First-principles data

TASK run on AlGaN2(010) surface (Pna21), film 12.6 angstroms in thickness finished: E_vac − E_CBM = 1.92 eV
HSE12s run on FeMgRb2H6(11-20) surface (P-3m1), film 9.0 angstroms in thickness finished: E_vac − E_CBM = 1.89 eV
r²SCAN+D3(BJ) run on TlCl2Br (Cm), nanosheet, 2 ML (remark: doubtful) finished: E_vac − E_CBM = 5.37 eV
LDA run on BiSb5SeTe8 (Cm), nanosheet, 2 ML (remark: doubtful) finished: E_vac − E_CBM = 4.57 eV
HSE06 run on NbRuO4(110) surface (I41md), film 9.6 angstroms in thickness (remark: doubtful) finished: E_vac − E_CBM = 6.20 eV
r²SCAN+D3(BJ)-ATM run on USbAsO6 (Cm), nanosheet, 1 layer thick (remark: doubtful) finished: E_vac − E_CBM = 4.17 eV
r²SCAN+rVV10 run on α-SnSe, nanosheet, 3 ML finished: E_vac − E_CBM = 3.59 eV [measured: SnSe (orthorhombic (GeS-type, Pnma)): electron affinity 4.03 eV ((100) face, photoemission plus optical absorption)]
LDA run on KSnFBr2 (P21/m), sheet, 2 layers finished: E_vac − E_CBM = 3.33 eV
TM run on Ga5N2As2Sb(11-20) surface (R3m), film 5.6 angstroms in thickness finished: E_vac − E_CBM = 4.40 eV
PBEsol run on Mg2SeTe (P4/mmm), (110) surface, 17.1 Å film finished: E_vac − E_CBM = 4.15 eV
HSE06 run on TiHf2Se6, nanosheet finished: E_vac − E_CBM = 5.01 eV
WC run on Li9BiSb2 (Immm), (001) surface, 6.9 Å film finished: E_vac − E_CBM = 3.38 eV
r2SCAN run on CrBa2O3F(100) surface (P4/nmm), film 5.9 angstroms in thickness finished: E_vac − E_CBM = 1.28 eV
r2SCAN run on BiCd2Ag3O6(010) surface (C2/m), film 5.1 angstroms in thickness finished: E_vac − E_CBM = 4.72 eV
WC run on double perovskite TiNiLa2O6(010) surface, film 5.5 angstroms in thickness finished: E_vac − E_CBM = 3.69 eV
r2SCAN run on Cd3Se2Te(010) surface (Fdd2), film 13.2 angstroms in thickness finished: E_vac − E_CBM = 4.25 eV
PBEsol run on BaPdCl4 (Pbcn), (010) surface, 18.6 Å film finished: E_vac − E_CBM = 4.22 eV
optB88-vdW run on LiAlSe2 (Pna21), (010) surface, 8.3 Å film finished: E_vac − E_CBM = 3.14 eV
r²SCAN+rVV10 run on CoPS (P21/c), (010) surface, 13.4 Å film finished: E_vac − E_CBM = 4.91 eV
LDA run on Si2CSn (Fmm2), (100) surface, 9.2 Å film finished: E_vac − E_CBM = 4.39 eV
SG4 run on Y2Se3(001) surface (Fddd), film 6.0 angstroms in thickness finished: E_vac − E_CBM = 3.15 eV
HSE06 run on ZnLaPO(100) surface (P4/nmm), film 10.0 angstroms in thickness finished: E_vac − E_CBM = 2.49 eV
PBEsol run on Hg2Zn2STe3 (Cm), (010) surface, 4.3 Å film finished: E_vac − E_CBM = 3.50 eV
HSE06 run on GaAlS2Se (Cm), (010) surface, 7.5 Å film finished: E_vac − E_CBM = 3.59 eV